B20 CoGe [P213], (001) surface, 9.3 Å film
functional: SCAN
remark: doubtful: it includes the strain energy of another functional's geometry
surface energy γ: 1.56 J m⁻²

Sc2SeTe2, neutral Te monovacancy (V_Te) (6-fold site) in a sheet, calculated in a cell of 35 atoms
functional: DFT-PBE
remark: doubtful
E_vac − E_VBM: 5.12 eV

Sb3GaSe2Te4, neutral Te monovacancy (V_Te) (site 1 of 4) in a sheet, pure-element reservoirs, 20-atom supercell
functional: PET-OMAD-S (machine-learned potential)
E_f: 1.03 eV

HfO2 [Pbca, no. 61]
functional: DFT-PBE
a: 5.173 Å
b lattice parameter: 5.316 Å
c lattice constant: 10.18 Å
calculated density: 9.985 g/cm3
mean NN distance: 2.103 Å
minimum distance between any two atoms: 2.060 Å
measured: a = 5.06, b = 10.017, c = 5.228 Å (diffraction, on the paper's own axes); HfO2 (tetragonal, P42/nmc): density 10.01 g/cm³ (theoretical density)

inverse Heusler Mn2RuSi [F-43m], neutral Ru-on-Si antisite, 32-atom cell
functional: DFT-PBEsol
remark: doubtful
DOS near E_F (about ±0.4 eV): 0.657 states/eV per atom
spin polarisation near the Fermi level: 45.99 %
net magnetic moment of the simulation cell (spin only): 15.76 μ_B
maximum atom-resolved spin moment: 2.540 μ_B

PtTe [R-3m, no. 166], Bi incorporated on the Pt sublattice (Bi_Pt), 1 out of 14
functional: DFT-PBE
DOS near E_F (about ±0.4 eV): 0.479 states/eV per atom

LiBaBi [P-6m2, no. 187], (11-20) facet, 7.3 Å thin film
functional: DFT-PBEsol
surface energy γ: 0.67 J m⁻²

NbMo2 [P-3m1, no. 164], (0001) facet, 8.4 Å thin film
functional: DFT-PBE
DOS near E_F (about ±0.2 eV): 0.988 states/eV per atom

GaVC2 [P6_3mc, no. 186], (11-20) facet, 8.2 Å thin film
functional: revPBE
E_vac − E_VBM: 4.05 eV

HfTi2N2O [I4mm]
functional: DFT (LDA)
a: 3.048 Å
c lattice constant: 12.87 Å
calculated density: 8.839 g/cm3
mean NN distance: 2.078 Å
minimum distance between any two atoms: 1.986 Å

MoSeTe [P-3m1, no. 164], ultrathin sheet, 3L
functional: rev-vdW-DF2
hole effective mass (harmonic mean over directions): 0.878 mₑ

hcp Ag, (11-20) facet, 7.2 Å thin film
functional: BLYP
DOS near E_F (about ±0.2 eV): 0.279 states/eV per atom

Ga2SeS [Pmn2_1, no. 31], (110) facet, 10.4 Å thin film
functional: PBEsol+D3(BJ)
E_vac − E_VBM: 5.58 eV

SnGe5 [P3m1, no. 156], (11-20) facet, H-terminated 6.3 Å slab
functional: rev-vdW-DF2
calculated energy gap: 0.93 eV

HfZr5N6 [P2/m, no. 10], neutral O interstitial (O_i), pure-element reservoirs, 24-atom supercell
functional: DFT-PBE
remark: doubtful: it includes the strain energy of another functional's geometry
E_f: 0.32 eV

ZrSSe [P3m1], sheet, 1 layer
functional: PBE+D3(BJ)
calculated lowest direct band-gap energy E_dir: 1.239 eV

GeSiN2O [Cc, no. 9], (010) facet, 5.6 Å thin film
functional: PBE0@PBE
E_vac − E_VBM: 7.62 eV

B2 NiAl, Ga incorporated on the Al sublattice (Ga_Al), 1 out of 16
functional: DFT-PBEsol
DOS near E_F (about ±0.4 eV): 0.428 states/eV per atom

InAl2AsSb2 [I-4m2, no. 119], neutral native In interstitial (In_i), pure-element reservoirs, 30-atom supercell
functional: WC
remark: doubtful: it includes the strain energy of another functional's geometry
E_f: 2.41 eV

AlInGa2Zn2O8 [C2/m, no. 12]
functional: r2SCAN+D4
volume: 10.6 Å^3/atom

PbSiC2 [P-4m2], Al substituting for Si, 1 in 8
functional: DFT-PBE
energy of substitution: 0.43 eV

TiNbN2 [I4_1/amd, no. 141], (001) facet, 10.7 Å thin film
functional: DFT-PBEsol
vacuum work function: 3.11 eV

LaSc2RuO6 [R3, no. 146], Sn incorporated on the Ru sublattice (Sn_Ru), 1 out of 4
functional: DFT-PBEsol
energy of substitution: -2.62 eV

AlInGa4As6 [C222, no. 21]
functional: PET-MAD-S 1.6 (machine-learned potential)
bulk elastic modulus: 62 GPa

BN, (110) film, about 9 Å thick
functional: DFT-PBEsol
conduction band minimum below the vacuum level: 4.49 eV

Zr2AlC MAX phase [P63/mmc], neutral Al interstitial, 32-atom cell, from the pure elements
functional: PET-OMat-S (machine-learned potential)
E_f: -0.77 eV

AlGaN2 [P-4m2], neutral Ga vacancy, 32-atom cell, from the pure elements
functional: MACE-MPA-0 (machine-learned potential)
remark: doubtful: the cell, or its vacuum, may be too small for this result
E_f: 6.23 eV

Fe3Co2 [Fmmm], (010) surface, 7.9 Å film
functional: EAM (force field)
surface energy γ: 1.68 J m⁻²

Si2Ge5C [P3m1, no. 156], neutral Ge monovacancy (V_Ge) (site 2 of 5), calculated in a cell of 32 atoms
functional: DFT-PBEsol
DOS near E_F (about ±0.4 eV): 0.232 states/eV per atom

tarbuttite (HZn2PO5)
functional: DFT-r2SCAN
a: 5.534 Å
b lattice parameter: 5.688 Å
c lattice constant: 6.478 Å
calculated density: 4.154 g/cm3
mean NN distance: 1.510 Å
mean P–neighbor distance (4 nearest neighbors): 1.542 Å
measured: a = 5.554, b = 5.699, c = 6.473 Å (powder X-ray diffraction, on the paper's own axes), density 4.11 g/cm³ (tarbuttite, calculated from X-ray cell)

Hf3ZrS8 [P-3m1, no. 164], neutral H interstitial (H_i), calculated in a cell of 36 atoms
functional: DFT-HSE06
remark: doubtful: the moment doesn't fit the electron count, so bands are partly filled on this k-mesh
calculated max. energy gap near E_F: 1.345 eV
calculated electronic gap between occupied and empty levels: 0.000 eV
net magnetic moment of the simulation cell (spin only): 0.500 μ_B
maximum atom-resolved spin moment: 0.143 μ_B

ZnSe [I-4m2, no. 119], (001) biaxial strain, ε_∥ = -1%
functional: DFT-PBE
calculated max. energy gap near E_F: 1.152 eV
calculated electronic gap between occupied and empty levels: 1.152 eV
measured: unstrained ZnSe (phase not stated): band gap 2.8 eV (77 K)